Computed values

formula; space group; system; theory; remark; result; observed
tetragonal perovskite barium titanium oxide; -; +2.4% [110] uniaxial strain, lateral dimensions fixed; HSEsol; -; calculated smallest valence-to-conduction band gap at the same k-point 3.465 eV; unstrained BaTiO3 (tetragonal, P4mm): smallest direct gap = 3.05 eV (single crystal, 298 K, from k^2 extrapolation, optical absorption edge)
NiPdPtCo; Pmmm; -; GGA-PBE; -; "density of states N(E) averaged over approximately EF ± 0.2 eV 1.334 states/eV per atom; Fermi velocity averaged over the Fermi surface 2.810 10⁵ m/s; spin polarization near the Fermi level -68.63 %; largest local magnetic moment (spin contribution) 1.937 Bohr magnetons"; -
Zr₂HfN₃; P3̄m1; biaxially strained by -2% in the (0001) plane; GGA-PBEsol; -; "unit-cell edge length a 3.137 Å; unit cell dimension c 8.011 Å; ρ_calc 9.802 g cm⁻³; nearest-neighbor distance averaged over all atoms 2.234 Å; d_min(N–first shell) 2.219 Å; longest N–X distance (X = first-shell neighbor) 2.282 Å"; -
Fe2CoNi; I-4m2; +1.2% uniaxial strain along [110]; PET-OMat-S (machine-learned potential); -; "E_strain 0.958 meV per atom; longitudinal stress in uniaxial tension (+) or compression (−) 2.267 GPa"; -
SrCu2O2; I41/amd; +2% biaxial strain in the (110) plane, other dimensions held; PET-OMat-S (machine-learned potential); -; "E_strain 7.360 meV per atom; mean biaxial stress (tension positive) 3.652 GPa"; -
gamma-MgH2; Pbcn; +2% biaxial strain in the (001) plane; GGA-PBE; -; volume per atom 10.3 Å³ per atom; unstrained MgH2 (P42/mnm): volume = 10.27 Å³/atom (diffraction)
NbHf3O8; C222; +2.4% uniaxial strain along [100], other dimensions held; PET-MAD-S 1.6 (machine-learned potential); -; "E_strain 6.667 meV per atom; longitudinal stress in uniaxial tension (+) or compression (−) 6.315 GPa"; -
ZnZrI6; R3; -; PBE+D3(BJ); -; effective mass of electrons 0.64 m_0; -
ZnHgS₂; Cm; biaxially strained by +1.5% in the (010) plane; SevenNet-l3i5 (machine-learned potential); -; volume per atom 23.8 Å³ per atom; -
BiSbTe3; -; sheet, +1.5% biaxial strain in its plane; SevenNet-0 (machine-learned potential); -; lowest zone-centre optic mode frequency (negative when imaginary) 35.59 1/cm; -
Ga₃PAs₂; P3m1; ordered P3m1 structure with 17% unlike-atom pairs; LDA; -; energy difference ΔE with respect to the P63mc ordered configuration -0.036 meV per atom; -
SnOS; P4/nmm; -; optB88-vdW; -; density of states N(E) averaged over approximately EF ± 0.2 eV 0.508 states/eV per atom; -
Sn₈NiRu; I4̄c2; -; GGA-PBEsol; -; enthalpy of formation -0.14 eV atom⁻¹; -
MoTaS₄; -; sheet, in-plane strain: +1.5%, biaxial; GGA-PBEsol; -; work function φ 6.04 eV; -
Zr₄CuLiS₈; F4̄3m; -; SevenNet-l3i5 (machine-learned potential); without LO-TO splitting; top zone-centre optical mode 399 1/cm; -
BST50; P4/mmm; -; GGA-PBEsol; doubtful; lowest zone-centre optic mode frequency (negative when imaginary) -122.8 1/cm; -
Hg₂Cd₃S₂Te₃; Cm; biaxially strained by +1.5% in the (001) plane; LDA; -; "unit-cell edge length a 23.04 Å; cell length b 4.422 Å; unit cell dimension c 5.987 Å; ρ_calc 6.697 g cm⁻³; nearest-neighbor distance averaged over all atoms 2.620 Å; d_min(Hg–first shell) 2.543 Å"; -
wurtzite MgO; P63mc; on the lattice of ZnO; PET-OMAD-S (machine-learned potential); -; lowest zone-centre optic mode frequency (negative when imaginary) 161.6 1/cm; -
pyrochlore lanthanum dititanate; Fd3̄m; biaxially strained by +2% in the (110) plane; HSEsol; -; calculated smallest valence-to-conduction band gap at the same k-point 4.234 eV; unstrained La2Ti2O7 (monoclinic perovskite, P21): band gap = 3.8 eV
SnSi₇; Pmm2; same cell size and shape as GeSi₇; r²SCAN; without LO-TO splitting; top zone-centre optical mode 538 1/cm; -
Sn₅Ge₅Si₂; Cm; -; PET-OMat-S (machine-learned potential); -; lowest zone-centre optic mode frequency (negative when imaginary) 32.73 1/cm; -
WSSe; P6̄m2; biaxially strained by +1.6% in the (0001) plane; PET-MAD-S 1.6+D3(BJ) (machine-learned potential); -; volume per atom 19.8 Å³ per atom; -
Ti₂ZrHfSi₈; C222; -; PET-OMat-S (machine-learned potential); -; enthalpy of formation -0.50 eV atom⁻¹; -
P; Cmce; at 1 GPa; PBE+D3(BJ); -; "unit-cell edge length a 3.336 Å; cell length b 10.07 Å; unit cell dimension c 4.049 Å; ρ_calc 3.024 g cm⁻³; nearest-neighbor distance averaged over all atoms 2.232 Å; d_min(P–first shell) 2.232 Å"; "P (A17 orthorhombic, Cmce): a = 3.314, b = 10.48, c = 4.375 Å (300 K, high-pressure powder XRD, on the paper's own axes); P (black phosphorus, Cmce) at ambient pressure: density = 2.7 g/cm³ (approximate)"
Ru3NiSi3; Pnma; -; GGA-PBE; -; enthalpy of formation -0.55 eV atom⁻¹; -
Cd₅S₂Se₂Te; I4̄m2; -; mBJ; -; calculated smallest valence-to-conduction band gap at the same k-point 1.673 eV; -
BaNiO3-type barium titanium sulfide; -; [11̄00] axis strained uniaxially by -1%; GGA-PBE; -; "E_strain 0.549 meV per atom; longitudinal stress in uniaxial tension (+) or compression (−) -0.649 GPa"; -
VTiNb₂O₈; Cm; [001] axis strained uniaxially by +1.5%; GGA-PBE; -; "density of states N(E) averaged over approximately EF ± 0.4 eV 0.397 states/eV per atom; spin polarization near the Fermi level 53.03 %; largest local magnetic moment (spin contribution) 1.700 Bohr magnetons"; -
Zr₂SrBaO₆; Imm2; -; GGA-PBE; without LO-TO splitting; top zone-centre optical mode 761 1/cm; -
GeTaCSn; R3m; -; optB86b-vdW; -; "density of states N(E) averaged over approximately EF ± 0.2 eV 0.434 states/eV per atom; Fermi velocity averaged over the Fermi surface 6.369 10⁵ m/s"; -
ε-indium monoselenide; P6̄m2; biaxially strained by +1% in the (0001) plane; PBE+D3(BJ); -; volume per atom 29.4 Å³ per atom; -
beta-bismuth monoiodide; C2/m; [100] axis strained uniaxially by +1.5%; PBE+D3(BJ); -; "hole effective mass mh* harmonically averaged over directions 0.656 m_0; E_strain 0.377 meV per atom; longitudinal stress in uniaxial tension (+) or compression (−) 0.211 GPa"; -